Computed values

According to Boltzmann equation in r²SCAN, ilmenite NaNbO3 has a relative coherence contribution to the lattice thermal conductivity at 300 K (BTE, r2SCAN) of 7.00 %, a κ_ph anisotropy ratio (max/min, 300 K, r2SCAN-BTE) of 2.10, a lattice contribution to the thermal conductivity along the least conducting axis at 300 K, calculated by solving the BTE with the r²SCAN functional of 2.91 W/(m·K), a r2SCAN BTE mode-averaged phonon linewidth normalized by frequency at 300 K of 2.60 % and an average κ_L (r2SCAN, 300 K) of 5.05 W/(m·K).
At the DD-r²SCANH with spin-orbit coupling level, Cs2S3 (Cmc2_1, no. 36) shows a computed energy band gap of 3.4 eV.
According to r²SCAN+rVV10, the (121) surface of perovskite SrHfS3 (Pnma) has a surface energy per unit area of 0.9 J m-2.
According to an optimally tuned hybrid (PBE-based), Mg2HgTe3 (Cc) has a tuned short-range exact-exchange admixture of 35.3 % and a ⟨r²⟩ − ⟨r⟩² of the Wannier function used for tuning of 7.61 Å².
At the r2SCAN level, a (5 1 -2) slab of ZnCr5Se8 (C2/m, no. 12) shows a work function of 5.0 eV.
At the HSE06 level, Ba2ZnGe2OS6 (P-421m) shows a computed minimum direct band gap of 3.39 eV.
According to r2SCAN, tephroite (Mn2SiO4) has a mean atomic volume of 12 Å3/atom. When it is measured, the volume is 11.62 Å³/atom (diffraction).
According to HSE06, InS (I4/mmm, no. 139) has a computed minimum direct band gap of 1.67 eV. Experiment gives InS (orthorhombic, Pnnm) a smallest direct gap of 2.58 eV (single crystal, 10 K, optical absorption).
According to Boltzmann equation in r²SCAN, Ca3Al3NbSi2O14 (P321) has a relative coherence contribution to the lattice thermal conductivity at 300 K (BTE, r2SCAN) of 44.00 %, a κ_ph anisotropy ratio (max/min, 300 K, r2SCAN-BTE) of 1.24, a lattice contribution to the thermal conductivity along the least conducting axis at 300 K, calculated by solving the BTE with the r²SCAN functional of 1.69 W/(m·K), a mean phonon Γ/ω (r2SCAN, 300 K) of 3.9 % and a Tr(κ_L)/3 at 300 K from DFT (r2SCAN) and the Boltzmann transport equation of 1.83 W/(m·K).
According to r2SCAN, Ti6CrCo5 (Cmmm) has a B_0 of 161 GPa.
At the r2SCAN level, SrCaO2 (P4/mmm, no. 123) shows a net magnetization of 0.0 μB per atom.
According to r2SCAN, a (0001) slab of Cu3Sc3Te8 (R-3m, no. 166) has a work function of 5.7 eV.